crystal, symmetry, case, experimental value, functional, remark, result
Al, -, -, "plasma energy 12.5 eV (298 K, intraband Drude strength, optical), product of resistivity and mean free path 7.6 10⁻¹⁶ Ω m² (single crystal, by Fuchs' model, residual resistivity against thickness)", r²SCAN, -, "average DOS within approximately ±0.2 eV of the Fermi level 0.349 states/eV per atom; average Fermi velocity 15.40 10⁵ m/s; ħω_p (directional average) 12.37 eV; product of resistivity and electron mean free path, averaged over directions 5.344 10⁻¹⁶ Ω m²"
Ta2Co, I4/mcm, -, -, PBEsol, without LO-TO splitting, highest-frequency Γ mode without LO–TO splitting 332 1/cm
TiRuAgAl, I-4m2, -, -, PBEsol, without LO-TO splitting, highest-frequency Γ mode without LO–TO splitting 323 1/cm
Pb2TeS, P4/mmm, -, -, PBEsol, doubtful: the cell and its end members may not have kept one structure, energy relative to the composition-weighted average of PbTe and PbS in their Fm-3m forms 85.83 meV/atom
W7Ta, Pm-3, -, -, EAM (force field), -, modulus of rigidity (Hill average) 136.1 GPa; Hill Young's modulus EH 350.9 GPa; C11 529.0 GPa; C12 152.4 GPa; C44 109.2 GPa; VRH Poisson's ratio 0.290
cubic HgTe, F-43m, -, volume 33.70 Å³/atom (diffraction), rSCAN, -, cell volume per atom 35.7 Å³/atom
Ag, -, -, volume 16.87 Å³/atom (diffraction), r²SCAN, -, cell volume per atom 17.3 Å³/atom
zinc-blende SiGe, -, +1% biaxial strain parallel to (001), -, PBE, -, mh* (harmonic average over directions) 0.139 mₑ
InI, P6_3/mmc, lattice parameters set to LaI values, -, PBEsol, -, average DOS within approximately ±0.2 eV of the Fermi level 0.174 states/eV per atom; average Fermi velocity 6.113 10⁵ m/s; modulus of rigidity (Hill average) 13.54 GPa; Hill Young's modulus EH 35.37 GPa; C11 35.69 GPa; C12 21.17 GPa
HfZrCO, P4/mmm, -, -, PBE+SOC, -, theoretical E_gap 0.00 eV
Ti2AlC MAX phase, P63/mmc, -1.5% biaxial strain in the (0001) plane, -, PBEsol, -, cell volume per atom 13.3 Å³/atom
rock-salt ZrC, Fm-3m, -, resistivity 63 μΩ cm (298 K), r²SCAN, -, bulk resistivity at room temperature 18.1 μΩ-cm
MgHgS2, P-4m2, "-3% strain along [001], no Poisson relaxation", -, PET-MAD-S 1.6+D3(BJ) (machine-learned potential), -, "energy relative to the unstrained structure 4.382 meV/atom; uniaxial stress (+ tensile, − compressive) -1.982 GPa"
VMo3N4, P-6m2, -, -, WC, -, average DOS within approximately ±0.2 eV of the Fermi level 0.465 states/eV per atom
WRu2Pt, Fm-3m, -, -, WC, doubtful: it includes the strain energy of another functional's geometry, formation enthalpy 0.20 eV atom⁻¹
ScNi2Si2, I4/mmm, -, -, PBEsol, without LO-TO splitting, highest-frequency Γ mode without LO–TO splitting 474 1/cm
LaAuGe, P6_3mc, -1.5% biaxial strain parallel to (0001), -, PET-MAD-S 1.6 (machine-learned potential), doubtful, energy relative to the unstrained structure 5.827 meV/atom; average in-plane stress (σxx + σyy)/2 (tensile > 0) -2.696 GPa
RuGa, R-3m, -, -, PBE, -, average DOS within approximately ±0.4 eV of the Fermi level 0.773 states/eV per atom
BaAgTeF, P4/nmm, -, -, LDA, -, cell volume per atom 23.0 Å³/atom
ScAlN2, R-3m, -, -, PBEsol on HSE06 bands + SOC, doubtful, basal-plane hole mobility at 300 K 181.6 cm²/Vs; out-of-plane (c-axis) hole mobility at 300 K 626.0 cm²/Vs; average hole drift mobility in the plane of strain at 300 K 181.6 cm²/Vs; hole mobility μh normal to the plane of strain at 300 K 626.0 cm²/Vs
Mo2NbCN2, P3m1, lattice parameters set to Ta2NbCN2 values, -, PBEsol, -, average nearest-neighbour interatomic distance 2.203 angstrom; average of the 6 shortest interatomic distances from the Mo site 2.199 angstrom
CaGeN2, R-3m, -, -, PBEsol, -, lowest optical-branch frequency at the BZ center (negative for an imaginary mode) 125.7 1/cm; one-third of the trace of the high-frequency dielectric tensor 5.330; long-wavelength index of refraction (isotropic average) 2.309
CaCP2, R-3m, -, -, PBEsol, -, cell volume per atom 26.2 Å³/atom
vacancy-ordered double perovskite Rb2SnCl6, Fm-3m, at 0.5 GPa, "Rb2SnCl6 (Fm-3m) at ambient pressure: optical gap 4.42 eV (powder, diffuse reflectance)", HSE06@PBE, -, theoretical E_gap 3.82 eV